Computed values

1. 3R-CuLaO2: PBE static εr 13.2
2. MoP2 [C2/m, monoclinic]: PBEsol mean density of states in a window of roughly ±0.2 eV centred on EF 0.224 states/eV per atom
3. CsNbO3 [Pm-3m]: HSEsol theoretical electronic band gap 2.24 eV
4. ordered Sn0.5Ge0.5 [P63/mmc, hexagonal]: PET-OMat-S (machine-learned potential) volume per atom 25.4 A^3/atom
5. HgBr [I4/mmm]: r2SCAN+D3(BJ) theoretical direct band gap 2.870 eV
6. cubic BaZrO3 [Pm-3m], +2.25% shear strain between [001] and [110]: GW (G0W0 from PBE) theoretical electronic band gap 4.50 eV; vs observed: unstrained BaZrO3 (Pm-3m): band gap = 4.93 eV (powder, diffuse reflectance)
7. PdCo3 [R-3m], -2.25% biaxial strain in the (0001) plane: PBE theoretical electronic band gap 0.00 eV
8. AlB2-type B2Hf, +1.6% uniaxial strain along [0001]: SCAN volume per atom 9.9 A^3/atom; vs observed: unstrained B2Hf (P6/mmm): volume = 9.90 Å³/atom (diffraction)
9. ordered Hf0.375Ti0.625N [P2/m, monoclinic], +3% biaxial strain in the (001) plane, other dimensions held: r²SCAN mean density of states in a window of roughly ±0.4 eV centred on EF 0.420 states/eV per atom, E(ε) − E(0) 34.97 meV per atom, ⟨σ∥⟩ (tension positive) 17.36 GPa
10. Nb2V2CN3 [Cmmm]: r²SCAN mean density of states in a window of roughly ±0.2 eV centred on EF 0.547 states/eV per atom
11. Ca2In2O5 [Ima2, orthorhombic]: LDA (remark: doubtful: it includes the strain energy of another functional's geometry) enthalpy of formation -2.50 eV atom⁻¹
12. AuCuGePd [F-43m, cubic], at 5 GPa: LDA mean density of states in a window of roughly ±0.2 eV centred on EF 0.293 states/eV per atom, Fermi-surface average of vF 9.303 10⁵ m/s